{"compound": "zvyagintsevite (Pd3Pb)", "method": "EAM (force field)", "atomic volume [A^3/atom]": 18, "observed": "volume 16.16 Å³/atom (diffraction)"}
{"compound": "Ti3Al", "space_group": "P63/mmc", "system": "at 3 GPa", "method": "EAM (force field)", "atomic volume [A^3/atom]": 17, "observed": "Ti3Al (P63/mmc) at ambient pressure: volume 16.72 Å³/atom (300 K, diffraction)"}
{"compound": "CsBrF6", "space_group": "R-3", "method": "PW91", "atomic volume [A^3/atom]": 19, "observed": "volume 17.48 Å³/atom (diffraction)"}
{"compound": "indium antimonide", "method": "r2SCAN", "atomic volume [A^3/atom]": 35, "observed": "volume 34.12 Å³/atom (diffraction)"}